{"compound": "Zn5S4Te", "space_group": "P3m1", "system": "-2% uniaxial strain along [1-100]", "method": "PET-OMAD-S (machine-learned potential)", "average volume per atom [Å³ per atom]": 20.7}
{"compound": "Al3B2As5", "space_group": "Imm2", "method": "r2SCAN meta-GGA", "lowest zone-center optical phonon frequency (negative if imaginary) [cm^-1]": 82.61}
{"compound": "Ag4S3O3", "space_group": "P1", "system": "(100) biaxial strain, ε = -2%", "method": "r2SCANh", "remark": "doubtful", "computed lowest direct bandgap [eV]": 0.883}
{"compound": "Li2K2SeTe", "space_group": "P4mm", "method": "MS-PBEl", "average volume per atom [Å³ per atom]": 28.2}
{"compound": "AgNaF2", "space_group": "P6_3/mmc", "method": "PET-MAD-S 1.6 (machine-learned potential)", "B0 [GPa]": 59}
{"compound": "I4BrCl", "space_group": "C2", "method": "PET-OMat-S+D3(BJ) (machine-learned potential)", "remark": "doubtful: it relaxed to a cell whose proportions differ from the given one's by over 8%", "G_VRH [GPa]": 3.93, "Young's modulus (Voigt–Reuss–Hill average) [GPa]": 10.33, "frequency of the highest optical mode at Γ in the computed cell [cm^-1]": 246.8, "energy of mixing ΔE_mix (reference states: I2Br and I2Cl, both in space group C2) [meV per atom]": 0.796, "polycrystalline Poisson's ratio ν (Hill average)": 0.315}
{"compound": "B1 ScP", "method": "HSE06 hybrid DFT", "formation energy per atom [eV/atom]": -1.71, "experiment": "formation enthalpy = -343 kJ/mol (298 K, Knudsen effusion at 1767-2209 K)"}
{"compound": "ordered Sn0.5Si2.5As4", "space_group": "Pm", "method": "r2SCAN meta-GGA", "remark": "doubtful: the result may have an error that comes from the set-up or the analysis", "avg. 1NN shell distance (As site) [Å]": 2.377}